Calculated properties

| crystal | symmetry | system | functional | remark | result | lab value |
|---|---|---|---|---|---|---|
| Nb2MoWS2Se6 | Pm, monoclinic | 2 + 2 superlattice | GFN1-xTB (tight binding) | - | mean density of states in a window of roughly ±0.4 eV centred on E_F 0.552 states/eV per atom | - |
| VTeSe | - | sheet, two layers, turned 180°, Se over a hollow | vdW-DF | - | magnetic moment per atom 0.28 μB/atom | - |
| 2H-CuInO2 | P6_3/mmc, hexagonal | - | GGA-PBE | - | computed electronic band gap 0.23 eV | - |
| Bi2Se2Te | - | sheet, two layers, parallel, Se over Se | vdW-DF-cx | - | VBM depth below vacuum 5.78 eV | - |
| MoTe2 | - | sheet, two layers, turned 180°, Te over Te | DFT-LDA | - | conduction band minimum below the vacuum level 4.04 eV | - |
| In4N2SbAs | Pmm2 | 1 + 1 superlattice | GGA-PBEsol | - | volume per atom 22.3 Å³/atom | - |
| Pd2SiGe | P2_1/c, monoclinic | 2 + 2 superlattice | PET-OMat-S (machine-learned potential) | - | modulus of rigidity (Hill average) 45.20 GPa; VRH Young's modulus 121.5 GPa; ν (Hill average) 0.344; v_L (polycrystal) 4.811 km/s; S-wave velocity of the polycrystalline material 2.347 km/s; Debye temperature Θ_D from the average sound velocity 312.4 K | - |
| Sb2SeTe2 | - | sheet | GGA-PBEsol | doubtful | VBM depth below vacuum 4.95 eV | - |
| Cd2Hg2SeSTe2 | Pmm2 | 1 + 1 superlattice | GGA-PBEsol | - | crystal density 6.753 g/cc; ⟨d_NN⟩ 2.649 Å; lattice constant a 4.427 Å; b-axis lattice constant 8.868 Å; unit-cell edge length c 6.215 Å; average bond length from S to its 4 closest atoms 2.580 Å | - |
| Ta2ZrNbSi3Ge | Pm | 2 + 2 superlattice | DFT-LDA | - | mean density of states in a window of roughly ±0.4 eV centred on E_F 0.510 states/eV per atom | - |
| SrLaGe4 | P6/mmm, hexagonal | 2 + 2 superlattice | PET-OMAD-S (machine-learned potential) | - | E_form -0.59 eV/atom | - |
| ZrSnSe2S2 | Cmm2, orthorhombic | 2 + 2 superlattice | GGA-PBEsol | - | average bond length from Se to its 3 closest atoms 2.656 Å | - |
| TiCo2Al | P4/mmm, tetragonal | - | PET-OMat-S (machine-learned potential) | - | E_form -0.55 eV/atom | TiCo2Al (Fm-3m): formation enthalpy = -220 kJ/mol (powder, 298 K, high-temperature direct synthesis calorimetry) |
| ZrWN2 | P-3m1, trigonal | 3 + 3 superlattice | GGA-PBEsol | - | mean density of states in a window of roughly ±0.4 eV centred on E_F 0.410 states/eV per atom | - |
| ZrTiNb2Si4 | Pmmm, orthorhombic | 1 + 1 superlattice | PET-MAD-S 1.6 (machine-learned potential) | - | volume per atom 16.0 Å³/atom | - |
| SnTiSe4 | I-4 | - | SevenNet-0+D3(BJ) (machine-learned potential) | doubtful: it relaxed to a cell whose proportions differ from the given one's by over 8% | E_form -0.65 eV/atom | - |
| Fe2Co2NiPt | P4mm | 2 + 2 superlattice | GGA-PBEsol | - | volume per atom 11.6 Å³/atom | - |
| Ni2AgCuSn4 | P2/m, monoclinic | - | GGA-PBEsol | - | E_form -0.16 eV/atom | - |
| MoSe2 | - | sheet, two layers, turned 180°, Se over Mo | HSE06@PBE | - | conduction band minimum below the vacuum level 3.61 eV | - |
| Ru4Zn2SnGe | P4/mmm | 2 + 2 superlattice | r2SCAN meta-GGA | - | computed electronic band gap 0.00 eV | - |
| SnBiSbS4 | - | sheet | rev-vdW-DF2 | - | lattice constant a 3.994 Å; ⟨d_NN⟩ 2.783 Å; vertical distance between the top and bottom atoms 10.02 Å | - |
| In2GaSe4 | - | sheet, two layers, parallel, Se over In | DFT-LDA | - | mean density of states in a window of roughly ±0.2 eV centred on E_F 0.443 states/eV per atom | - |
| BiInSeTe2 | - | sheet, two layers, parallel, Te over Se | PBE+D3(BJ) | doubtful | VBM depth below vacuum 5.44 eV | - |
| TiRuPtCu | Pmmm, orthorhombic | - | GGA-PBEsol | - | E_form -0.49 eV/atom | - |